First-principles data

Within PET-OMAD-S (machine-learned potential), PbSnO3 (lead metastannate) (space group R-3, #148) (at 6 GPa) is found to have a V/N of 14.6 Å³/atom. Measurements on PbSnO3 (Fd-3m) at ambient pressure find a volume of 15.39 Å³/atom (diffraction). Within r²SCAN, ZnZr2ScN (space group P4/mmm, #123) is found to have a density of states within about 0.2 eV of the Fermi energy of 0.432 states/eV per atom. Within HSEsol, TaWN2 (space group Cmc21) is found to have a calculated band gap of 0.00 eV. Within PBEsol, Sr2IrNiO6 (space group Fm-3m) is found to have a highest Γ-point phonon frequency of the simulation cell of 749.8 cm-1 and a highest spin moment of any atom of 1.711 Bohr magnetons.